{"formula": "intermetallic TiCoPdSn", "sg": "F-43m", "case": "at p = 15 GPa", "xc": "SCAN", "density of states within about 0.2 eV of the Fermi level [states/eV per atom]": 0.822, "mean Fermi velocity [10⁵ m/s]": 2.624}
{"formula": "Sc2AlN3", "sg": "Immm", "xc": "LDA", "bulk modulus [GPa]": 233}
{"formula": "germanium(II) selenide (GeSe)", "case": "nanosheet", "xc": "PBEsol", "lattice constant a [Å]": 3.941, "lattice constant b [Å]": 4.052, "mean distance to the nearest neighbour [Å]": 2.506, "height between the outermost atoms [Å]": 2.651, "shortest distance from Se to its first shell of neighbours [Å]": 2.506, "longest distance from Se to its first shell of neighbours [Å]": 2.670}
{"formula": "hafnium titanate (HfTiO4)", "sg": "I-4m2", "xc": "LDA", "mean electronic relative permittivity": 5.390, "long-wavelength refractive index (mean over directions)": 2.322, "birefringence (extraordinary less ordinary index)": -0.144, "observed": "HfTiO4 (orthorhombic, Pbcn): refractive index 2.08 (film, at 550 nm, as deposited, XPS Hf:Ti 0.48:0.52)"}
{"formula": "SnReS3Se", "sg": "P3m1", "case": "under uniaxial strain of +2.4% in the [0001] direction", "xc": "PBE+D3(BJ)", "lattice constant a [Å]": 3.431, "lattice constant c [Å]": 12.13, "density [g/cm³]": 6.447, "mean distance to the nearest neighbour [Å]": 2.520, "shortest distance from Sn to its first shell of neighbours [Å]": 2.565, "longest distance from Sn to its first shell of neighbours [Å]": 2.702}
{"formula": "chalcopyrite silver selenogallate", "xc": "LDA", "volume [Å³/atom]": 23.9, "observed": "volume 24.26 Å³/atom (diffraction)"}
{"formula": "Ba2GeTe3", "sg": "P-3m1", "case": "using the Pb2GeTe3 cell parameters", "xc": "HSE06@PBE", "computed band gap [eV]": 0.78}
{"formula": "Cu2NiSn", "sg": "Pmmn", "case": "+1.5% biaxial strain in the (001) plane", "xc": "PBEsol", "longest distance from Ni to its first shell of neighbours [Å]": 2.761, "strain normal to the (001) plane [%]": -1.626}
{"formula": "tungsten molybdenum telluride WMoTe4", "case": "nanosheet", "xc": "r²SCAN", "ionization energy [eV]": 4.90}
{"formula": "BaCaTi2O6", "sg": "P4/mmm", "case": "+3% biaxial strain in the (110) plane", "xc": "GLLB-SC", "mean electron effective mass [m_e]": 0.79}
{"formula": "Rb2YAuCl6", "sg": "Fm-3m", "xc": "PBE", "formation energy [eV/atom]": -1.72}
{"formula": "magnesium cadmium zinc oxide MgCdZnO3", "sg": "Cm", "case": "(001) plane strained biaxially by +0.5%", "xc": "r²SCAN", "lattice constant a [Å]": 12.40, "lattice constant b [Å]": 3.357, "lattice constant c [Å]": 7.954, "density [g/cm³]": 5.194, "mean distance to the nearest neighbour [Å]": 2.004, "shortest distance from Mg to its first shell of neighbours [Å]": 1.946}
{"formula": "Ruddlesden-Popper distrontium stannate", "sg": "I4/mmm", "case": "(110) plane strained biaxially by +0.8%", "xc": "mBJ", "mean electron effective mass [m_e]": 0.45}
{"formula": "AlInGa2O6", "sg": "P-3m1", "case": "-1.5% biaxial strain in the (10-10) plane", "xc": "HSE06@PBE", "computed smallest direct gap [eV]": 3.690}
{"formula": "Cd5Sn", "sg": "R32", "case": "+2% biaxial strain in the (0001) plane, other dimensions held", "xc": "PBE", "density of states within about 0.2 eV of the Fermi level [states/eV per atom]": 0.440, "mean in-plane stress, positive in tension [GPa]": 1.875}
{"formula": "zinc germanium dinitride (ZnGeN2)", "sg": "R3m", "xc": "PET-OMAD-S+D3(BJ) (machine-learned potential)", "bulk modulus [GPa]": 167}
{"formula": "InBPAs", "sg": "Ima2", "xc": "HSE06", "computed band gap [eV]": 0.70}
{"formula": "Mg5HgS3Te3", "sg": "P3m1", "xc": "r²SCAN", "density [g/cm³]": 3.901, "mean distance to the nearest neighbour [Å]": 2.578, "lattice constant a [Å]": 4.319, "lattice constant c [Å]": 21.11, "mean distance from the Mg site to its 4 nearest neighbours [Å]": 2.659}
{"formula": "TlGaSeTe", "sg": "Fmmm", "case": "under uniaxial strain of -1.6% in the [100] direction", "xc": "PBEsol", "lattice constant a [Å]": 6.493, "lattice constant b [Å]": 11.43, "lattice constant c [Å]": 11.78, "density [g/cm³]": 7.304, "mean distance to the nearest neighbour [Å]": 2.698, "shortest distance from Se to its first shell of neighbours [Å]": 2.453}
{"formula": "LiCuO2", "sg": "C2/m", "case": "at 10 GPa", "xc": "PET-OMAD-S+D3(BJ) (machine-learned potential)", "lowest optical phonon at the zone centre (negative if imaginary) [cm⁻¹]": 222.6}
{"formula": "AlCu", "sg": "P-6m2", "case": "on the lattice of TiCu", "xc": "PBEsol", "density of states within about 0.2 eV of the Fermi level [states/eV per atom]": 0.261, "mean Fermi velocity [10⁵ m/s]": 9.778}
{"formula": "gallium scandium oxide Ga3ScO6", "sg": "R3", "xc": "PBE", "hole mass (harmonic mean over directions) [m_e]": 1.861}
{"formula": "InTe", "case": "sheet, +2% biaxial strain in its plane", "xc": "HSE03", "computed band gap [eV]": 1.45}
{"formula": "wurtzite InP", "sg": "P63mc", "xc": "revPBE", "remark": "without LO-TO splitting", "highest zone-center phonon frequency [cm-1]": 308, "observed": "InP (F-43m): highest zone-centre phonon 304 cm⁻¹ (at room temperature, by Raman scattering, on a single crystal)"}